Simulation summary

| formula | symmetry | case | theory | remark | result | expt. |
|---|---|---|---|---|---|---|
| cubic Hf$_{3}$N$_{4}$ | - | - | HSEsol | - | bulk elastic modulus 257 GPa | bulk modulus = 227 GPa (cubic (c-Hf3N4)) |
| CdSb-type ZnSb | - | on the r2SCAN structure | G0W0 from r2SCAN, plus r2SCAN's shift by spin-orbit coupling | - | calculated band gap E$_{g}$ 0.55 eV | band gap = 0.5 eV (298 K) |
| Pb$_{2}$Nb$_{2}$O$_{3}$(SeO$_{3}$)$_{4}$ | C2/c, no. 15 | - | r2SCANh | - | mean atomic volume 15.6 A^3/atom | volume = 15.45 Å³/atom (293 K, diffraction) |
| SrBi$_{2}$O$_{6}$ | P$\bar{3}$1m, no. 162 | - | LAK | - | calculated band gap E$_{g}$ 1.62 eV | band gap = 1.93 eV (PbSb2O6 type) |
| CsCl-type TlBr | - | on the r2SCAN+rVV10 structure | r2SCAN+rVV10 with independent particles and r2SCAN+rVV10's gap, where absorption reaches 1 per μm | - | calculated optical band gap 2.21 eV | band gap = 2.7 eV |
| BaCuSF | P4/nmm, no. 129 | - | r2SCAN0 | - | ΔH$_{f}$ -2.42 eV atom⁻¹ | - |
| zincblende GaAs | F$\bar{4}$3m, no. 216 | on the r2SCAN structure | r2SCAN with independent particles and G0W0's gap | at long wavelengths | RI 3.23; birefringence 0.000 | refractive index = 3.5 (approximate) |
| alpha-NbO$_{2}$ | I4$_{1}$/a, no. 88 | - | r2SCAN+D4 | - | bulk elastic modulus 240 GPa | bulk modulus = 230 GPa (distorted rutile (alpha), powder, equation of state from x-ray diffraction) |